DFT results

Ti2CrMo3N6 [P-31m, No. 162]
functional: DFT-PBE
volume per atom: 10 Å3/atom

GeSe2 [I-42d, No. 122]
functional: PET-OMat-S (machine-learned potential)
volume per atom: 30 Å3/atom

Hf3TiSi2Ge2 [Fmmm]
functional: DFT-PBEsol
volume per atom: 17 Å3/atom

chalcopyrite CuInS2
functional: PET-OMAD-S+D3(BJ) (machine-learned potential)
volume per atom: 20 Å3/atom
observed: volume 21.22 Å³/atom (diffraction)

Si3Ge5 [P-43m, No. 215]
functional: GFN1-xTB (tight binding)
volume per atom: 23 Å3/atom

α-GeTe [R3m]
functional: DFT-PBEsol
volume per atom: 26 Å3/atom
observed: GeTe (Fm-3m): volume 26.81 Å³/atom (diffraction)

BaSrHfZrO6 [Pmmm, No. 47]
functional: PBE+D3(BJ)
volume per atom: 14 Å3/atom

AlNbO4 [I-4m2, No. 119]
functional: MACE-MPA-0 (machine-learned potential)
volume per atom: 12 Å3/atom

SiC [P-6m2]
functional: SevenNet-l3i5 (machine-learned potential)
volume per atom: 11 Å3/atom
observed: SiC (R3m): volume 10.36 Å³/atom (diffraction)

ε-Ag3Sn
functional: PET-MAD-S 1.6 (machine-learned potential)
volume per atom: 19 Å3/atom
observed: volume 18.49 Å³/atom (diffraction)

In2GaAl3P6 [P31m, No. 157]
functional: DFT-PBE
volume per atom: 23 Å3/atom

Sc3In2N5 [C2/m, No. 12]
functional: PET-MAD-S 1.6 (machine-learned potential)
volume per atom: 12 Å3/atom

Al3InGaAs5 [Pm, No. 6]
functional: DFT-PBEsol
volume per atom: 24 Å3/atom

Pd2Cd3HgAl2 [Pm]
functional: DFT-PBEsol
volume per atom: 18 Å3/atom

RuCo6 [C2/m]
functional: PET-OMat-S (machine-learned potential)
volume per atom: 11 Å3/atom

α-Ga2O3 [R-3c, No. 167]
functional: DFT-PBE
volume per atom: 10 Å3/atom
observed: Ga2O3 (C2/m): volume 10.44 Å³/atom (273 K, diffraction)

BaSrCl4 [P4/mmm, No. 123]
functional: DFT (LDA)
volume per atom: 28 Å3/atom

SiGe7 [R3]
functional: DFT-r2SCAN
volume per atom: 20 Å3/atom

alpha-Zr
functional: EAM (force field)
volume per atom: 23 Å3/atom
observed: volume 23.28 Å³/atom (diffraction)

CsKNa2Se2 [P-4m2]
functional: PBEsol+D3
volume per atom: 35 Å3/atom

AlGaP2 [P-4m2, No. 115]
functional: PET-MAD-S 1.6 (machine-learned potential)
volume per atom: 20 Å3/atom

SnGeS2Se2 [Cm, No. 8]
functional: revPBE+D3(BJ)
volume per atom: 22 Å3/atom

Y2Cl3 [C2/m, No. 12]
functional: PET-MAD-S 1.6 (machine-learned potential)
volume per atom: 27 Å3/atom

Cd2Hg2ZnTe5 [R3m, No. 160]
functional: DFT-PBE
volume per atom: 35 Å3/atom